compound, space group, system, functional, remark, result, measured
Pt₃Ag₂Au₄, P3̄m1, (0001) slab, r2SCAN+rVV10, -, surface energy 1.1 J/m², -
OsSi, Pm-3m, (210) surface, DFT-r2SCAN, -, work function 4.8 eV, -
Rb₂Cu₅Te₅, Cmcm, slab: large, DFT-r2SCAN, -, adsorption energy of H by r2SCAN 0.14 eV, -
Ni3(PO4)2, Cmce, -, DFT-HSE06, -, volume 10 Å³ per atom, Ni3(PO4)2 (P21/c): volume 10.65 Å³/atom (diffraction)
LiPb₃SiSe₄Cl₃, P6₃, (123̄0) slab, DFT-r2SCAN, perhaps lowered by a distortion, surface energy 0.3 J/m², -
zinc orthovanadate, Cmce, (130) slab, DFT-r2SCAN, -, surface energy 0.7 J/m², -
NH₄Mg₃AlSi₃O₁₀(OH)₂, P2₁, -, DFT-HSE06, -, magnetic moment 0.0 μB per atom, -
strontium gallium tantalate, I4/m, Na_{Sr} defect, "r2SCAN, against HSE06's band edges", -, "defect's donor level, below the conduction-band bottom 5.17 eV; dopant acceptor level above the valence-band top 0.64 eV; defect's deepest level, from the nearer band edge 0.64 eV", -
CdZn₂O₃, R3m, -, r2SCAN+rVV10, -, formation energy -1.5 eV per atom, -
AgMn₁₂Se₁₂At, P1, -, DFT-HSE06, -, computed band gap 2.7 eV, -
Hf₂Zr₂WC₅, C2/m, -, DFT-r2SCAN, -, magnetic moment 0.0 μB per atom, -
Hf5Pb2B8, P-6m2, -, DFT-r2SCAN, -, bulk modulus 110 GPa, -
Ge₂MoN₄, P6̄m2, elements: metals, DFT-r2SCAN, -, energy of the cheapest swap of two unlike atoms 7.01 eV, -
NaHf₄Cu₂Si₄P₂Se₂Cl, I4/mmm, -, r2SCAN+rVV10, -, formation energy -1.0 eV per atom, -
B₅C₂N₅, Cc, -, "the study of doping limits (r2SCAN+rVV10, against HSE06's band edges)", -, p-type doping limit above the valence-band top -1.52 eV; n-type doping limit below the conduction-band bottom -0.80 eV, -
K₅DyO₄, Pmmn, -, DFT-HSE06, 4f levels left out, computed band gap 3.5 eV, -
Sc2InGe2, P4/mbm, interstitial H, DFT-r2SCAN, -, binding energy of one added H atom -0.46 eV; volume that one added H atom takes up 4.0 Å³; change of the cell's net moment with one H atom added 0.00 μB, -
Ba3CaAs2F2, P-1, -, HSE06+D3, -, volume 27 Å³ per atom, -
ThNiCu2, R-3m, "(01-12) surface, no spin", DFT-r2SCAN, -, surface energy 1.4 J/m², -
Fe₃Al₁₃, R3c, -, DFT-r2SCAN, -, magnetic moment 0.0 μB per atom, -
InNb₂O₅, Pnma, -, DFT-r2SCAN, -, volume 17 Å³ per atom, -
K₂Zn₁₃Te₁₄, Cmm2, -, r2SCAN+rVV10, -, volume 29 Å³ per atom, -
Cs₄BeGa₃Ti₃O₁₂(AsO₄), P1, -, DFT-r2SCAN, -, bulk modulus 39 GPa, -
Fe₅Pt₄Ge, P4/m, -, DFT-r2SCAN, -, volume 14 Å³ per atom, -